TiRhCu2Al8 (P422), neutral Cu vacancy (site 1 of 2), 24-atom cell by GGA-PBEsol => density of states within about 0.4 eV of the Fermi level 0.506 states/eV per atom
C1 Ge3 Si1 Sn3 (R3m) by GGA-PBE => longitudinal speed of sound in a polycrystal 4.352 km/s, transverse speed of sound in a polycrystal 2.385 km/s, elastic Debye temperature 274.8 K
Hf2SSe3 (C2/m), sheet, 2 layers by PET-OMat-S+D3(BJ) (machine-learned potential) => cleavage energy 0.43 J/m2
cesium oxide (R-3m) by GGA-PBE => lattice constant a 4.264 Å, lattice constant c 22.48 Å, density 3.967 g/cm³, mean distance to the nearest neighbour 2.893 Å, shortest distance between two atoms 2.893 Å; vs experimental value: a = 4.256, c = 18.99 Å (X-ray powder diffraction), density 4.65 g/cm³
Mo1 Te4 W1 (Pmn21), freestanding sheet, 1-layer-thick film by rev-vdW-DF2 => energy of formation -0.01 eV/atom
Sn2GeSTe2 (P3m1), (11-20) surface, 4.2 Å film by HSE => electron affinity 3.53 eV
tetragonal lanthanum oxychloride (100) surface, 4.1 Å thin film by GGA-PBE => surface energy 0.37 J/m2
Br4 Cd1 Pb1 (P2/m), freestanding sheet, 2-layer by HSE06@PBE => ionization energy 7.32 eV